First-principles data

Crystal & Symmetry & System & Functional & Result & experimental value \\
\hline
P-AuBr & - & - & r²SCAN & high-frequency dielectric constant ε∞ (r2SCAN) 5.54 & - \\
TlNiCl3 & P63/mmc & - & r²SCAN & total magnetic moment per atom 0.0 μ_B/atom & - \\
Zr3B4H3 & R-3m, rhombohedral & - & PBE & total magnetic moment per atom 0.0 μ_B/atom & - \\
Lu2MnPt2 & Immm & - & r2SCAN, harmonic & r2SCAN-calculated lowest optical vibrational frequency at Γ (minus sign for imaginary modes) 94 cm⁻¹; ω_max(Γ) (r2SCAN, no LO-TO splitting) 247 cm⁻¹; lowest r2SCAN phonon frequency at zone-boundary points q = G/2 (negative if imaginary) 60 cm⁻¹; phonon ω_min (r2SCAN, negative if imaginary, else 0) 0 cm⁻¹; r²SCAN maximum phonon frequency ω_max 264 cm⁻¹; avg. phonon freq. (DFT, r2SCAN) 114 cm⁻¹ & - \\
ScTh2PS4 & Pbam, orthorhombic & - & r²SCAN & volume per atom 22 A^3/atom & - \\
HgHfF6 & R-3 & - & HSE06 & calculated minimum direct band gap 6.26 eV & - \\
copper manganese oxide CuMnO2 & C2/c, monoclinic & - & r2SCAN+U & volume per atom 11 A^3/atom & CuMnO2 (C2/m): volume = 11.38 Å³/atom (diffraction) \\
RhO(OH) & R3m, rhombohedral & nonmagnetic calculation & r²SCAN & density 6.08 g/cm³; cohesion energy 4.34 eV/atom & - \\